DFT results

Formula & Space group & System & lab value & Theory & Remark & V/N [Å3/atom] \\
\hline
orthorhombic Sn4CaS5 & Immm & - & - & DFT-PBEsol & - & 23.6 \\
cubic InAg2Ca & Fm-3m & at 1.5 GPa & - & DFT-HSE06 & - & 21.5 \\
tetragonal BiZn4CsAs2 & P4/mmm & at 2 GPa & - & HISS+SOC & - & 24.1 \\
rhombohedral Zn2Mg3O5 & R-3m & - & - & PET-OMAD-S (machine-learned potential) & - & 9.5 \\
rhombohedral Hg3CdSe4 & R3m & at 0.5 GPa & - & DFT-PBEsol & - & 28.4 \\
TiRu7 & Fm-3m & - & - & DFT-HSE06 & - & 13.5 \\
Sn2Te5 & C2/m & - & - & DFT-PBEsol & - & 33.1 \\
PbS & P4/nmm & - & PbS (Fm-3m): volume 25.98 Å³/atom (200 K, diffraction) & rVV10 & - & 27.0 \\
Cs3AuC4N4 & R3c & - & - & PET-OMat-S (machine-learned potential) & - & 26.2 \\
orthorhombic Pb2Sb2O4BrCl & Amm2 & uniaxial strain ε = +0.8% along [001] & - & CHGNet 0.3.0 (machine-learned potential) & doubtful: it relaxed to a cell whose proportions differ from the given one's by over 8% & 21.3 \\
HfCoGe2 & P4/nmm & - & - & DFT (LDA) & - & 15.0 \\
AgHg2InSe4 & I-42m & - & - & DFT-HSE06 & - & 28.9 \\